Simulation summary

* BaZnIn [C2/m, no. 12]: PET-OMat-S (machine-learned potential) (remark: doubtful: it relaxed to a cell whose proportions differ from the given one's by over 8%) mean atomic volume 30.7 A^3/atom
* ReB2-type RuB2: GGA-PBEsol mean atomic volume 8.8 A^3/atom; vs lab value: RuB2 (Pmmn): volume = 8.97 Å³/atom (diffraction)
* Rh2O3(II)-type Ga2O3: r²SCAN+D3(BJ) mean atomic volume 9.3 A^3/atom; vs lab value: Ga2O3 (C2/m): volume = 10.44 Å³/atom (273 K, diffraction)
* K2TeI4 [I4/mmm, no. 139]: TM mean atomic volume 42.2 A^3/atom
* HoPd2Si2 [I4/mmm]: r2SCAN meta-GGA mean atomic volume 16.9 A^3/atom; vs lab value: volume = 17.34 Å³/atom (diffraction)
* CaPdCuGa2 [I-4m2, no. 119]: r2SCAN meta-GGA mean atomic volume 18.4 A^3/atom
* InGaAlAs3 [P3m1, no. 156]: PET-MAD-S 1.6 (machine-learned potential) mean atomic volume 24.7 A^3/atom
* GdScCu8Ga2 [P-4m2]: GGA-PBEsol mean atomic volume 14.0 A^3/atom
* Sn3Si3N8 [Cc, no. 9]: MACE-MPA-0 (machine-learned potential) mean atomic volume 13.7 A^3/atom
* Ta2Nb4MoW5 [Cm]: r2SCAN meta-GGA mean atomic volume 16.8 A^3/atom
* Ir2SnB2 [I4/mmm, no. 139]: r2SCAN meta-GGA mean atomic volume 13.0 A^3/atom
* ZrPtPd4 [F-43m, no. 216]: r2SCAN meta-GGA mean atomic volume 16.2 A^3/atom
* Y2ScGaC2O2 [P2/m]: GGA-PBEsol mean atomic volume 14.4 A^3/atom
* LiAgMn2Zr2S8 [Imm2, no. 44]: MACE-MPA-0 (machine-learned potential) (remark: not the ground state) mean atomic volume 21.0 A^3/atom
* TaNbSn4 [I422, no. 97]: HSE06 hybrid DFT mean atomic volume 22.1 A^3/atom
* Mg5Ta4 [I4/mmm]: SG4 mean atomic volume 19.5 A^3/atom